Calculated properties

formula  symmetry  system  theory  remark  result  experiment
Ge1 Se2 Sn1  Pm, #6  +0.75% uniaxial strain along [010]  DFT-LDA  -  calculated bandgap energy 0.6 eV  -
Al2 O7 Ti2  C2/c, #15  +2.25% uniaxial strain along [001]  r2SCAN meta-GGA  -  strain energy per atom 1.187 meV atom⁻¹; uniaxial normal stress (compression negative) 1.091 GPa  -
Bi3 Li4 Sb1 Sr4  I4mm, #107  -  GLLB-SC  -  calculated bandgap energy 1.7 eV  -
Pb1 S3 Zn2  P3m1, #156  -  MACE-MPA-0 (machine-learned potential)  -  softest optical mode frequency at q = 0 (negative if unstable) 21.66 1/cm  -
Co4 Hf1 Sc3  Pmmm, #47  +1.5% biaxial strain in the (001) plane  DFT (PBEsol)  -  average DOS within approximately ±0.2 eV of the Fermi level 0.515 states/eV per atom; degree of spin polarisation around E_F 33.33 %; maximum site-projected spin moment 0.509 Bohr magnetons; strain energy per atom 4.415 meV atom⁻¹; mean biaxial stress (tension positive) 3.412 GPa  -
HfTaGaC  P-3m1  -  LAK  -  reflectance R at λ = 589 nm 46.91 %; 589 nm refractive index 3.265; imaginary part of the refractive index at 589 nm 2.532; 193 nm refractive index 1.913; imaginary part of the refractive index at 193 nm 2.015  -
Ba1 Pb3  R-3m, #166  +1.6% biaxial strain in the (0001) plane, other dimensions held  r2SCAN meta-GGA  -  average DOS within approximately ±0.4 eV of the Fermi level 0.484 states/eV per atom; strain energy per atom 3.349 meV atom⁻¹; mean biaxial stress (tension positive) 1.092 GPa  -
wolframite-type NiMoO4  P2/c  +1.6% uniaxial strain along [010], other dimensions held  DFT (PBEsol)  -  maximum site-projected spin moment 1.470 Bohr magnetons; strain energy per atom 1.800 meV atom⁻¹; uniaxial normal stress (compression negative) 3.972 GPa  unstrained NiMoO4 (C2/m): ordered moment 1.45 μB (for Ni, 1.5 K, neutron powder diffraction)
Hf1 O8 Zr3  I-42m, #121  +1.5% biaxial strain in the (100) plane  MN15-L  -  50th-percentile optical transition energy 9.042 eV  -
C4 Si3  C2/m, #12  -  TPSS  -  calculated E_g (direct) 1.504 eV  -
Al2 La1 Si1 Zn1  I4mm, #107  -  PET-OMAD-S (machine-learned potential)  without LO-TO splitting  top zone-centre optical mode 320 1/cm  -
InGa4Al2As7  R3m  -  optPBE-vdW  doubtful: it includes the strain energy of another functional's geometry  formation energy per atom -0.4 eV per atom  -
Ni1 Ru5  Cmmm, #65  -  SevenNet-0 (machine-learned potential)  -  softest optical mode frequency at q = 0 (negative if unstable) -64.77 1/cm  -
C2 Hf3 Te2 Ti1  P-3m1, #164  -  DFT-LDA  doubtful: it includes the strain energy of another functional's geometry  formation energy per atom -0.9 eV per atom  -
Co1 Pd1 Ti4  P4/mmm, #123  -  r2SCAN meta-GGA  -  bulk modulus B_0 146 GPa  -
Am1 N1 Te1  P4/nmm, #129  -  DFT-LDA  -  magnetization M 1.5 μB/atom  -
Al8 As4 Ga1 In1 P6  Pm, #6  -  DFT (PBEsol)  without LO-TO splitting  top zone-centre optical mode 449 1/cm  -
Na1 Te1  Pbam, #55  -  DFT (PBEsol)  doubtful: the gap is so narrow that the bands may be crossed or inverted  calculated E_g (direct) 0.169 eV  -
As1 Bi1 Ca2 O1 Sr2  I4mm, #107  -  SevenNet-0+D3(BJ) (machine-learned potential)  -  softest optical mode frequency at q = 0 (negative if unstable) 52.93 1/cm  -
Hf1 O8 Sn2 Zr1  P422, #89  -  r2SCAN meta-GGA  -  mass density 7.857 g cm⁻³; mean NN distance 2.033 Å; length of lattice vector a 5.163 Å; cell parameter along the c axis 5.035 Å; average distance from the Sn site to its 4 nearest neighbors 1.997 Å  -
MnFe3PtNi3  Cm  -  DFT (PBEsol)  not the ground state  shortest Fe–neighbor distance in the first coordination shell 2.428 Å; longest Fe bond length in the first coordination shell 2.622 Å  -
Ag2 Bi4 Mg2 Sr3  P-3m1, #164  -  DFT (PBEsol)  -  c44 23.81 GPa; Poisson's ratio from the Hill-averaged bulk and shear moduli 0.251; v_L (polycrystal) 3.229 km s⁻¹; transverse wave speed c_T in a polycrystalline solid 1.862 km s⁻¹; Θ_D (elastic) 197.7 K  -
Co3 Cu3 Sn2  Pmmm, #47  -2% uniaxial strain along [010]  PBEsol+DMFT  -  largest screened d-shell local moment in the paramagnetic phase 0.716 Bohr magnetons; maximum instantaneous local moment of a d shell 1.491 Bohr magnetons; quasiparticle mass renormalisation 2.021  -
Ag1 F6 Rb2 Y1  Fm-3m, #225  -  DFT (PBEsol)  -  formation energy per atom -2.9 eV per atom  -